cubic CdF2 / PBE / formation energy -2.18 eV/atom [observed: formation enthalpy -700 kJ/mol (298 K, thermochemical tables)]
TiGeSi (Imm2) / PBE / density of electronic states g(E) within roughly 0.4 eV on either side of the Fermi level 0.565 states/eV per atom
Al5P2As3 (R3m) / PBE / direction-averaged hole mass m_h (harmonic mean) 0.305 m_e
3R-MoS2 (R3m), atomically thin sheet, 1 layer / r²SCAN+D3(BJ) / electron affinity (EA) 4.33 eV [observed: MoS2 (P63/mmc): electron affinity 4 eV]
Ga2Al3As5 (Cm), neutral fluorine in an interstitial position, 30-atom cell, from the pure elements / SevenNet-0+D3(BJ) (machine-learned potential) / formation energy -2.25 eV
Co2AlPb2 (10-10) surface (P-3m1), 10.4 Å film / RPBE / theoretical energy gap 0.00 eV
HgCd3S3Se (P3m1), neutral vacancy on the cadmium sublattice (next to 4 S), 32-atom cell / r2SCAN (remark: doubtful: the moment doesn't fit the electron count, so bands are partly filled on this k-mesh) / total spin moment per cell 1.462 μB / max. atomic spin moment m_s 0.167 μB
Na2PdH4 (I4/mmm) / r2SCAN / formation energy -0.32 eV/atom
Ga2AlP2As (P3m1) / r2SCAN / formation energy -0.56 eV/atom
Ge5SnN8 (Pm), neutral vacancy on the nitrogen sublattice (site 5 of 8), 28-atom cell, from the pure elements / PET-OMat-S+D3(BJ) (machine-learned potential) / formation energy 0.98 eV
chalcopyrite AgInSe2 (110) surface (I-42d), 10.9 Å film / HSE06 / theoretical E_g^dir 1.766 eV [observed: bulk AgInSe2 (chalcopyrite, I-42d): band gap 1.2 eV (298 K)]
Pt3SiGe (Cmcm) / PET-OMat-S (machine-learned potential) / bulk modulus B_0 177 GPa
W2Ta2S3Te4Se (P3m1) / MACE-MPA-0 (machine-learned potential) (remark: doubtful: it includes the strain energy of another functional's geometry) / formation energy -0.47 eV/atom
β-MoB, neutral vacancy on the molybdenum sublattice, 28-atom cell, Mo-rich / LDA (remark: doubtful: it includes the strain energy of another functional's geometry) / formation energy 2.72 eV
MgHgGeSe4 (C2) / PBE / volume per atom 27.6 Å3/atom
InGaTe2 (Pm), neutral vacancy on the indium sublattice (site 3 of 3), 24-atom cell, from the pure elements / PET-OMat-S (machine-learned potential) / formation energy 0.59 eV
WMoS2Se2 (Pm), atomically thin sheet, 2 layers / r²SCAN+D3(BJ) / cleavage energy 0.46 J m-2
C49-TiSi2 (001) surface, 7.1 Å film / LDA / work function φ 4.66 eV [observed: TiSi2 (Fddd): work function 4 eV (approximate mid-value of reported values)]
Si3Ge2Sn (100) surface (Imm2), 8.1 Å film, hydrogen-capped / HSE06 / electron affinity (EA) 3.33 eV
GaAlO3, substitutional mercury impurity at the gallium site in a sheet, 1 in 7 / PBEsol+D3(BJ) (remark: doubtful) / work function φ 8.26 eV
rock-salt SrSe (Fm-3m) / rev-vdW-DF2 (remark: doubtful: it includes the strain energy of another functional's geometry) / formation energy -2.10 eV/atom [observed: formation enthalpy -385.8 kJ/mol (298 K)]
zinc-blende AlAs (F-43m), (110) surface, 10.1 Å film / SevenNet-0 (machine-learned potential) / surface energy γ 0.59 J m-2
GaAl4As5 (Imm2), (100) surface, 4.0 Å film / PBEsol / surface energy γ 0.66 J m-2
CoPdGe2 (P2_1) / LDA / density of electronic states g(E) within roughly 0.2 eV on either side of the Fermi level 0.530 states/eV per atom
rock salt MgS (Fm-3m) / PBEsol+D3(BJ) / mean high-frequency relative permittivity 5.539 [observed: electronic permittivity 5.11 (rock-salt)]
TiO2 (Pnma), (001) surface, 9.0 Å film / PBE (remark: doubtful: it includes the strain energy of another functional's geometry) / surface energy γ 0.65 J m-2 [observed: TiO2 (rutile, P42/mnm): mean surface energy 2.2 J/m² (anhydrous surface)]
zinc-blende InAs (F-43m), (110) surface, 17.2 Å film / PBE / surface energy γ 0.49 J m-2 [observed: surface energy 0.43 J/m² (single crystal, (110) face, indentation)]
Cs2PtC2 (11-20) surface (P-3m1), 11.5 Å film / r2SCAN / ionization potential (IP) 1.81 eV
SrCu2S2 (I4/mmm), neutral hydrogen in an interstitial position, 45-atom cell / LDA / total spin moment per cell 0.926 μB / max. atomic spin moment m_s 0.102 μB
HfTiO4 (I4_1md) / LDA (remark: doubtful: it includes the strain energy of another functional's geometry) / mixing energy relative to TiO2 and HfO2 in the P42/mnm structure 21.12 meV atom⁻¹
Y2Sc2InN5 (C2/m), (100) surface, 14.4 Å film / HSE06 / theoretical E_g^dir 1.033 eV
Mg3Zn3Te5Se (P31m) / PET-OMat-S+D3(BJ) (machine-learned potential) / formation energy -0.61 eV/atom